DFT results

- tetragonal W$_{3}$Ta [P4/mmm], cell parameters taken from W$_{3}$Mo: DFT-HSE06 calculated band-gap energy 0.00 eV
- trigonal Pb$_{2}$BO$_{3}$Br [P321]: DFT-r2SCAN calculated band-gap energy 3.70 eV; vs experiment: band gap 3.33 eV (UV absorption edge)
- tetragonal Re$_{3}$Si$_{4}$ [I4/mmm]: DFT (LDA) calculated band-gap energy 0.00 eV
- GeO2 [Pa-3]: DFT-HSE06 calculated band-gap energy 3.18 eV; vs experiment: GeO2 (amorphous): optical gap 5.63 eV
- tetragonal TiPdAu [I4mm], -1.5% (110) biaxial strain, out-of-plane dimension fixed: DFT-HSE06 calculated band-gap energy 0.00 eV
- orthorhombic Ti$_{3}$Ge [Cmcm]: mBEEF calculated band-gap energy 0.00 eV
- rhombohedral Ga$_{3}$AlP$_{3}$Sb [R3m]: DFT-PBEsol calculated band-gap energy 0.44 eV
- orthorhombic Si$_{4}$CGe$_{3}$ [Amm2]: v2-sregTM calculated band-gap energy 0.00 eV
- TlAuI2 [C2/m]: B1WC calculated band-gap energy 2.24 eV
- tetragonal CaMgPt$_{2}$Al [I$\bar{4}$m2]: WC calculated band-gap energy 0.00 eV
- tetragonal NbVAl$_{6}$ [P4/mmm]: DFT-HSE06 calculated band-gap energy 0.00 eV
- monoclinic SnPtS$_{2}$Se$_{2}$ [C2/m], +0.8% [001] uniaxial strain: r2SCAN+D3(BJ) calculated band-gap energy 0.54 eV
- Hg3SSe2 [P3m1], at 8 GPa: mBEEF calculated band-gap energy 0.00 eV
- monoclinic BaGaNbO$_{5}$ [C2/c]: DFT-HSE06 calculated band-gap energy 4.43 eV
- EuGe2-type barium disilicide, +3.6% shear, axes [0001] and [1$\bar{1}$00]: r2SCAN+SOC calculated band-gap energy 0.00 eV; vs experiment: unstrained BaSi2 (phase not stated): band gap 1.3 eV (approximate value)
- tetragonal TaTi$_{5}$Rh$_{2}$ [P$\bar{4}$m2]: OFR2 calculated band-gap energy 0.00 eV